1. tetragonal RuTi2B2 [P4/mbm, no. 127]: DFT (PBEsol) average volume per atom 11 Å³/atom
2. Sr3N2 [C2/m]: r2SCAN meta-GGA (remark: without LO-TO splitting) highest phonon wavenumber at q = 0 (without LO–TO splitting) 474 1/cm
3. orthorhombic SnTi2GeO8 [Cmmm, no. 65], lattice fixed to that of Hf2SnGeO8: r2SCAN meta-GGA mean nearest-neighbor separation 1.982 Å, average distance from the Ti site to its 6 nearest neighbors 2.023 Å
4. CaLa2Cd3 [P4/mmm], on the lattice of CaLa2Zn3: HSE06 hybrid DFT theoretical band gap 0.0 eV
5. orthorhombic MgSiN2 [Pna21], +2.25% biaxial strain in the (100) plane: r2SCAN+D4 εs 9; vs experiment: unstrained MgSiN2 (Pna21): static permittivity = 10 (powder)
6. cubic ZnO [F-43m, no. 216], uniaxial strain ∥ [001]: -2.4%: HSE06 hybrid DFT (remark: without LO-TO splitting) highest phonon wavenumber at q = 0 (without LO–TO splitting) 395 1/cm; vs experiment: ZnO (P63mc): highest zone-centre phonon = 552 cm⁻¹ (the silent B1 mode, at 10 K, by inelastic neutron scattering, on a single crystal)
7. orthorhombic CuCs4Br3 [Cmmm, no. 65]: BLYP+SOC ΔHf -1.4 eV per atom
8. tetragonal InPd6Hf [P4/mmm, no. 123]: HSE06 hybrid DFT softest optical mode frequency at q = 0 (negative if unstable) 92.04 1/cm
9. Cs2Mg3Zr2S8 [P-1]: DFT (PBEsol) Hill-averaged shear modulus GH 13.63 GPa, Young's modulus E in the Hill approximation 34.47 GPa, Poisson's ratio (Hill) 0.264, longitudinal sound speed in the polycrystalline material 3.651 km/s, transverse sound velocity vt of the polycrystalline aggregate 2.067 km/s
10. tetragonal PbTe2 [I4/mcm, no. 140]: GFN1-xTB (tight binding) (remark: without LO-TO splitting) highest phonon wavenumber at q = 0 (without LO–TO splitting) 224 1/cm
11. monoclinic Ga2In2AsP2Sb [P2, no. 3], biaxial ε∥ = +1%, (100) plane: HISS theoretical lowest direct bandgap 0.876 eV, strain energy per atom 1.760 meV atom⁻¹, mean in-plane stress (negative in compression) 1.104 GPa
12. orthorhombic Sn3S2Se [Immm, no. 71]: r2SCAN meta-GGA average volume per atom 25 Å³/atom
13. orthorhombic Co2YP2 [Fmmm, no. 69]: DFT-LDA density of electronic states g(E) within roughly 0.4 eV on either side of the Fermi level 0.643 states/eV per atom, DOS spin polarization near EF -1.62 %, maximum atom-resolved spin moment 0.499 Bohr magnetons
14. tetragonal BiCu2LiS4 [I-42m, no. 121], biaxial ε∥ = -1.5%, (001) plane: PET-MAD-S 1.6 (machine-learned potential) (remark: without LO-TO splitting) highest phonon wavenumber at q = 0 (without LO–TO splitting) 403 1/cm
15. MgCd3S4 [R3m], -1.5% biaxial strain in the (10-10) plane: HSE06 hybrid DFT theoretical band gap 2.4 eV
16. HfTiMnNi [P4mm]: r2SCAN meta-GGA ΔHf -0.3 eV per atom